CdZnSeTe in R3m, (11-20) surface, 15.3 Å film / PBE / mean distance to the nearest neighbour 2.556 Å / distance between the film's outermost nuclei 13.52 Å / shortest distance between two atoms 2.407 Å
WRuO4 in Cmmm, F substituting for O (next to 2 Ru and 1 W), under -2% of biaxial strain in the (010) plane ({110} on the underlying tetragonal axes), 1 in 16 / PBE / density of states within about 0.4 eV of the Fermi level 0.433 states/eV per atom
HgZn3S2Se2 in No. 38, antimony-for-sulfur substitution (next to 4 Zn), 12.5% Sb-doped / mBJ / net spin moment of the cell 1 μB / largest spin moment on one atom 0.259 μB
(001) rocksalt TiN surface in No. 225, slab thickness = 12.8 Å / AM05 (remark: doubtful: it includes the strain energy of another functional's geometry) / surface energy 1.51 J/m²
(110) zincblende BAs surface, slab thickness = 21.9 Å / PBEsol / surface energy 1.70 J/m²
rhombohedral CrCl3 in No. 148 / optB88-vdW / net magnetic moment 0.75 μB per atom [lab value: saturation moment per atom = 0.75 μB (rhombohedral low-temperature phase, in a saturating field, 2 K, magnetization)]
MnWO4 in No. 13 / PBE / calculated band gap 0.65 eV
La3YO4I4 in No. 107 / PBE+D3(BJ) / formation energy -2.97 eV per atom